DFT results

hydrogenated a-SiC containing 42 atom % H (Si40C44H60 supercell), one NH3 molecule, at the bottleneck in one periodic cell, closest contact 1.58 Å between H of the gas and H of the glass, opening centred 1.47 Å from the nearest atom of the undisturbed structure / r²SCAN+rVV10 (remark: not checked against measurements; the glass is a bond-switching model; a lower path may be missing) / gas permeation barrier, taken as the maximum insertion energy along the easiest path through the glass with respect to the free gas: 1.81 eV / diffusion energy barrier ΔE_diff (top of the easiest pathway through the glass, with the lowest-energy site as zero): 1.85 eV / ΔE_ZPE for the barrier to permeation: 0.12 eV
α-quartz SiO2(10-10) with 7.6 vicinal silanols per nm², recoil ejection of OH from the surface, one run with OH recoiling as a unit at an initial 7.778 eV along the outward normal, bound to the surface by 1 O–Si bond, its O starting 0.01 Å below the uppermost atom, 1.31 nm² supercell at 0 K / r²SCAN molecular dynamics / sum of the sphere-projected local magnetic moments on the OH at 5.97 fs: 0.00 μ_B / sum of the sphere-projected local magnetic moments on the OH at 13.09 fs: 0.00 μ_B / sum of the sphere-projected local magnetic moments on the OH at 21.87 fs: 0.41 μ_B / sum of the sphere-projected local magnetic moments on the OH at 33.87 fs: 0.62 μ_B / sum of the sphere-projected local magnetic moments on the OH at 48.87 fs: 0.67 μ_B / sum of the sphere-projected local magnetic moments on the OH at 66.87 fs: 0.72 μ_B
Au (space group Fm-3m), free-standing 3.1 nm thick (100) film, 15 atomic layers, 300 K, current along [011] / PBEsol on rescaled r²SCAN geometries (remark: not checked against measurements) / width-normalized ballistic conductance: 34.6 G₀/nm / G_ballistic/A: 0.877 ×10¹⁵ S/m² / ballistic conductance per unit area normalised by its bulk value: 0.955 / σ/σ_bulk (same constant τ): 0.912
cubic YAl2 (space group No. 227), randomly distributed Y vacancies, defect-to-lattice-site ratio 5.9:100, corresponding to 18% of the yttrium positions / PBEsol / ρ_calc: 3.61 g cm⁻³ / volume change relative to the perfect crystal with the same number of lattice sites (uncertainty at least 0.5 percentage points): -1.9 %
a-Si3N4 with 4.3 NH2/nm² and 4.3 NH/nm², reaction N-H* + Ru(tmm)(CO)3 → N-Ru(CO)3(tmm·H)* (Ru(tmm)(CO)3 = tricarbonyl(trimethylenemethane)ruthenium) at a full inhibitor layer of butanoic acid (bound by nPrCOOH + NH2* → C4H7O2* + NH3; 4.3 per nm²), 1.16 nm² supercell / HSE06-D3(BJ)//r²SCAN+rVV10 (remark: not checked against measurements; its edge-sharing tetrahedra may be unusually reactive; one patch of a glass that a learned potential made; the slab has a lower form) / ΔE_rxn (separated reactants → adsorbed products): 1.90 eV
intermediate in the gas-phase exchange of ligands between Nb(CH3O)5 and SiH2Cl2 to give Nb(CH3O)4Cl and SiH2ClOCH3, in the singlet state, with the new bonds and those yet to be cleaved / ωB97X-D3(BJ) / d(Si–O) for the bond formed by the reaction: 1.88 Å / Mayer bond order of the new Si–O bond made by the reaction: 0.57
monoclinic HfO2 (space group No. 14), N in an interstitial position (N_i), charge +1, atom: N with 2 O at 1.47 to 1.52 Å and 2 Hf at 2.16 to 2.45 Å, part of the defect / r²SCAN ΔSCF (remark: such values missed their lab check) / N 1s core-level binding energy shift relative to substitutional N on the O site in charge state -1: 5.55 eV / initial-state N 1s binding-energy shift with respect to the N_O defect with charge -1: 4.98 eV / final-state component of the N 1s CLS (vs. N_O with q = -1): 0.57 eV
Mo(NH)F3 bound to the (001) face of β-Mo2N terminated by both molybdenum and nitrogen / r²SCAN+rVV10//rev-vdW-DF2 (remark: the same calculation in rev-vdW-DF2 missed its lab check) / formation energy relative to Mo(s), HF(g), NH3(g) and H2(g): -5.22 eV
perovskite-phase SrTiO3, (001) film clamped to the lattice of SrMoO3, space group Ima2, pseudocubic axes a ≤ b / PBEsol (remark: not checked against measurements; omits the quantum motion that keeps real SrTiO3 non-polar) / polar displacement parallel to a averaged over titanium sites: 0.107 Å / polar displacement parallel to b averaged over titanium sites: 0.107 Å / average Ti polar off-centering along c: 0.000 Å
rhombohedral Pd7P3 (space group No. 148), at the r2SCAN equilibrium geometry / r²SCAN+SOC + Boltzmann transport with a constant mean free path (remark: not checked against measurements) / orbital MR (B ⊥ I, Bλ = 100 T nm, three-axis average): 2.7 % / orbital MR (B ⊥ I, Bλ = 1000 T nm, three-axis average): 66 % / orbital Δρ_∥/ρ_0 averaged over three axes at Bℓ = 100 T·nm: 1.5 % / orbital Δρ_∥/ρ_0 averaged over three axes at Bℓ = 1000 T·nm: 29 %
the gas-phase ligand exchange ZnCl2 + SiH2Cl2 → ZnHCl + SiHCl3 / transition-state theory with Eckart tunneling on CCSD(T)//ωB97X-D3(BJ) (remark: not checked against measurements; its basis overbinds saddles with such heavy atoms, so the barrier is probably too low) / log10 of the bimolecular rate constant in cm³/(molecule·s) at 100 °C (high-pressure limit): -25.6 / log10 of the bimolecular rate constant in cm³/(molecule·s) at 200 °C (high-pressure limit): -23.1 / log10 of the bimolecular rate constant in cm³/(molecule·s) at 300 °C (high-pressure limit): -21.5 / log10 of the bimolecular rate constant in cm³/(molecule·s) at 400 °C (high-pressure limit): -20.3
the gas-phase reaction Al(iBu)3 + HF → Al(iBu)2F + isobutane / transition-state theory on ωB97M(2)//PBE0-D3(BJ) (remark: not checked against measurements; the reactants first form a complex; the barrier from the reactants' complex may be much higher) / log10 of the pseudo-first-order rate coefficient (s⁻¹) at 200 °C under 100 Pa of the co-reactant: 5.1 / log10 of the pseudo-first-order rate coefficient (s⁻¹) at 300 °C under 100 Pa of the co-reactant: 4.7 / log10 of the pseudo-first-order rate coefficient (s⁻¹) at 400 °C under 100 Pa of the co-reactant: 4.5
Si27C18O45H54 model of organosilicate glass (SiCOH) with a methyl-to-silicon ratio of 2:3, one CO molecule, in the limiting constriction of one cell, whose centre lies 1.86 Å from the nearest atom of the undistorted network, shortest contact 2.44 Å for C···H / r²SCAN+rVV10 (remark: not checked against measurements; the glass is a bond-switching model) / gas permeation barrier, taken as the maximum insertion energy along the easiest path through the glass with respect to the free gas: 0.13 eV / diffusion energy barrier ΔE_diff (top of the easiest pathway through the glass, with the lowest-energy site as zero): 0.40 eV / ΔE_ZPE for the barrier to permeation: 0.03 eV
the gas-phase dissociation CFCl2 → CCl2 + F / r²SCAN-D4//ωB97X-D3(BJ) (remark: not checked against measurements) / bond strength (BDE, 0 K): 4.40 eV
rock-salt TaC (space group No. 225) / r²SCAN (remark: not checked against measurements; the phonons aren't converged) / λ_ep: 1.04 / electron–phonon transport coupling parameter: 1.47 / logarithmic average phonon frequency ω_log: 18.2 meV [measured: electron–phonon coupling constant = 0.65 (rock salt, powder, by McMillan's formula, specific heat and Tc with McMillan formula)]
3C-SiC (space group F-43m), Pb on Si's site, neutral, 1e20 defects/cm³ / PBEsol (partly with r²SCAN force constants) + T-matrix and Boltzmann transport (remark: the same calculation in r2SCAN missed its lab check; from a small supercell, whose images affect the defect strongly) / average rate of phonon scattering by defects at 2 THz: 8.1 ns⁻¹ / average rate of phonon scattering by defects at 3 THz: 560 ns⁻¹ / average rate of phonon scattering by defects at 4 THz: 230 ns⁻¹ / average rate of phonon scattering by defects at 6 THz: 59 ns⁻¹ / average rate of phonon scattering by defects at 8 THz: 67 ns⁻¹ / average rate of phonon scattering by defects at 12 THz: 73 ns⁻¹